Computed values

zinc phosphate (Zn3(PO4)2) [#2] / DFT-r2SCAN / V/N 11.2 Å³ per atom; vs measured: Zn3(PO4)2 (C2/c): volume 12.80 Å³/atom (diffraction)
Ga1 P1 Sn1 Sr2 [#11] / r²SCAN+rVV10 / V/N 30.2 Å³ per atom
Ca2Ag3Sn4 [Fmmm] / DFT-r2SCAN / V/N 24.3 Å³ per atom
Ag2 S1 Te1 [#1] / DFT-r2SCAN / V/N 22.9 Å³ per atom